DFT results

Compound & Symmetry & System & Theory & Remark & Result & experimental value \\
\hline
trigonal barium aluminum tin hydride (BaAlSnH) & #156 & - & PBEsol & - & lowest zone-center optical phonon frequency (negative if imaginary) 101.5 cm-1 & - \\
LaYCo & Immm & - & PBEsol & without LO-TO splitting & highest Γ-point phonon frequency 187 cm-1 & - \\
rhombohedral zinc zirconium nitride (ZnZr2N) & #160 & - & PET-OMat-S (machine-learned potential) & - & bulk modulus B_0 108 GPa & - \\
Sr3Sc2O6 & I4/mmm & +1.2% biaxial strain in the (001) plane & r2SCAN & - & unit-cell parameter a 4.105 Å; length of lattice vector c 19.91 Å; theoretical density 4.442 g cm⁻³; mean nearest-neighbor separation 2.140 Å; minimum first-shell distance around Sr 2.404 Å; d_max from Sr to its first coordination shell 2.637 Å & - \\
CdPbO3 & R-3 & - & r2SCAN & - & formation energy from the elements -1.1 eV atom⁻¹ & - \\
tetragonal ordered Zr0.25Ti0.75Ag & #99 & - & r2SCAN & - & phonon-induced electrical resistivity parallel to the basal plane at room temperature 20.15 micro-ohm cm; phonon contribution to the c-axis resistivity at room temperature 28.66 micro-ohm cm; electronic mean free path at room temperature 7.034 nm & - \\
tetragonal PtRuCuAl intermetallic & #131 & using the PtAgCuAl cell parameters & PBEsol & - & mean nearest-neighbor separation 2.676 Å; avg. NN distance at the Ru site (12 neighbors) 2.723 Å & - \\
hexagonal Y2In intermetallic & #194 & +2.4% [1-100] uniaxial strain, lateral dimensions fixed & r2SCAN & - & mean nearest-neighbor separation 3.224 Å; minimum first-shell distance around Y 3.143 Å; d_max from Y to its first coordination shell 3.645 Å & - \\
B2 RuAl & Pm-3m & - & CHGNet 0.3.0 (machine-learned potential) & - & atomic volume 13 Å³/atom & volume = 13.39 Å³/atom (diffraction) \\
orthorhombic C4O4Ru & #72 & - & r²SCAN+rVV10 & without LO-TO splitting & highest Γ-point phonon frequency 2178 cm-1 & - \\
tetragonal ordered Hf0.5Ti0.5Au & #99 & - & HSE06 & - & average DOS within approximately ±0.2 eV of the Fermi level 0.405 states/eV per atom; average v_F 5.467 10⁵ m/s & - \\
NbMo & Fd-3m & - & HSE06 & without LO-TO splitting & highest Γ-point phonon frequency 266 cm-1 & - \\